First-principles data

monoclinic Na2NiSiO4 in Pc was studied in PBE+U, where its formation energy equals -2.3 eV/atom. trigonal Ga2AlSb3 in P3m1 was studied in DFT-PBEsol, where its volume equals 29 Å³/atom. Within PBE0, MnSi2O5 in C2/c (spins alternating (001) planes) is found to have a calculated smallest direct gap of 6.050 eV and a largest spin moment on one atom of 4.143 μB. Within HSE06@PBE, hexagonal SnC (tin monocarbide) in P6_3mc (-2.4% uniaxial deformation along [1-100]) is found to have a calculated smallest direct gap of 1.632 eV. InGa4P2Sb3 in R3m was studied in PBE+D3(BJ), where its density of states within about 0.2 eV of the Fermi level equals 0.030 states/eV per atom. Within DFT-PBE, trigonal SnGe5 in P3m1 is found to have a volume of 26 Å³/atom. Within DFT-PBEsol, trigonal InGaP2 in P3m1 (biaxial ε_∥ = -1.2%, (0001) plane) is found to have a volume of 22 Å³/atom. Within DFT-PBEsol, an ultrathin sheet of PdTa2S5 (with the lattice vectors of PdTa2Se5) is found to have an electron affinity of 5.4 eV. Within LAK, cubic LaAg2In in Fm-3m (biaxial ε_∥ = +1.5%, (110) plane) is found to have a calculated band gap of 0.0 eV. In experiments on YGe (Cmcm), a = 4.262, b = 10.694, c = 3.941 Å (powder, diffraction, on the paper's own axes). CrB-type YGe was studied in DFT-PBE, where its density equals 5.865 g/cm³, its mean distance to the nearest neighbour equals 2.836 Å, its lattice constant a equals 4.293 Å, its lattice constant b equals 10.75 Å, its lattice constant c equals 3.963 Å and its mean distance from the Y site to its 7 nearest neighbours equals 3.046 Å. Within PET-OMAD-S (machine-learned potential), monoclinic Ge2In2STe4 in Cm is found to have a lowest optical phonon at the zone centre (negative if imaginary) of -144.9 cm⁻¹. Within DFT-PBE, rhombohedral Li2MgMnPd4 in R-3m (biaxial ε_∥ = -3.6%, (0001) plane) is found to have a magnetic moment of 0.6 μB/atom. Within SevenNet-0 (machine-learned potential), monoclinic PtRhCu2 in C2/m is found to have a shear modulus (Hill average) of 56.01 GPa, a Young's modulus (Hill average) of 153.7 GPa, a Poisson's ratio (Hill average) of 0.372, a longitudinal speed of sound in a polycrystal of 4.613 km/s, a transverse speed of sound in a polycrystal of 2.082 km/s and an elastic Debye temperature of 292.4 K. Within AM05, tetragonal Hg2SSe in P-4m2 (with the lattice vectors of Cd2SSe) is found to have an elastic constant C44 of 20.48 GPa, a Poisson's ratio (Hill average) of 0.388, a longitudinal speed of sound in a polycrystal of 3.152 km/s, a transverse speed of sound in a polycrystal of 1.347 km/s and an elastic Debye temperature of 151.5 K. Within DFT-PBEsol, orthorhombic Al2PAs in Pmn2_1 is found to have a volume of 22 Å³/atom. Within MACE-MPA-0 (machine-learned potential), Hg6SSe4Te in P3m1 is found to have a bulk modulus of 40 GPa. Within DFT-PBEsol, Ba4Ta2O9 in P63/m (+1.2% biaxial strain in the (0001) plane) (remark: without LO-TO splitting) is found to have a highest zone-center phonon of 779 cm-1. Within PBE+rVV10L, an ultrathin sheet of MoZrTiS6 is found to have a formation energy of -1.1 eV/atom. Within DFT-PBE, monoclinic TaSi5Ge6 in C2 (remark: doubtful) is found to have a density of states within about 0.4 eV of the Fermi level of 0.290 states/eV per atom. orthorhombic ScPb2NbO6 in Pmm2 was studied in MS2 (remark: doubtful), where its electron effective mass equals 0.95 m_e. Within DFT-PBEsol, orthorhombic ZrTi7Si8 in Amm2 is found to have a formation energy of -0.6 eV/atom. Within DFT-PBE, Ir2Pd4Ge2Si in Pm is found to have a volume of 15 Å³/atom. A sheet of As was studied in DFT-PBEsol, where its lattice constant a equals 3.731 Å, its lattice constant b equals 4.362 Å, its mean distance to the nearest neighbour equals 2.454 Å, its height between the outermost atoms equals 2.401 Å, its shortest distance from As to its first shell of neighbours equals 2.454 Å and its longest distance from As to its first shell of neighbours equals 2.508 Å. rutile tungsten(IV) oxide in P4_2/mnm was studied in DFT-PBEsol, where its elastic constant C33 equals 542.3 GPa, its elastic constant C44 equals 155.5 GPa and its Poisson's ratio (Hill average) equals 0.284. TaW7 in P2/m (-2.25% uniaxial strain along [001]) was studied in PET-OMat-S (machine-learned potential), where its volume equals 16 Å³/atom. AuAl in Cmmm was studied in DFT-r2SCAN, where its volume equals 17 Å³/atom. Ta4VCN4 in Cm (-3% uniaxial strain along [001]) was studied in DFT-r2SCAN, where its longest distance from C to its first shell of neighbours equals 2.249 Å and its mean transverse strain equals 0.780 %. cubic LiRuZn2 in Fm-3m (with the lattice vectors of ScRuZn2) was studied in DFT-PBE, where its mean distance to the nearest neighbour equals 2.722 Å and its mean distance from the Li site to its 8 nearest neighbours equals 2.722 Å. When unstrained ScN (Fm-3m) is measured, the volume is 10.94 Å³/atom (diffraction). Within DFT-PBE, cubic scandium(III) nitride (biaxial ε_∥ = +2%, (111) plane) is found to have a volume of 12 Å³/atom. Within PET-OMAD-S (machine-learned potential), tetragonal Ti2NbRu3 in P4/mmm is found to have a bulk modulus of 217 GPa. monoclinic Zr3TiPt4Si4 in Pm (biaxial ε_∥ = -1%, (001) plane) was studied in PET-MAD-S 1.6 (machine-learned potential), where its energy relative to the unstrained cell equals 2.966 meV/atom and its mean in-plane stress, positive in tension equals -3.034 GPa. tetragonal BaFe2PbO6 in P4/mmm (biaxially strained by -2.4% in the (001) plane, cell otherwise fixed) was studied in DFT-PBEsol, where its density of states within about 0.2 eV of the Fermi level equals 0.300 states/eV per atom, its spin polarisation near the Fermi level equals -1.88 %, its largest spin moment on one atom equals 2.642 μB and its mean in-plane stress, positive in tension equals -9.306 GPa.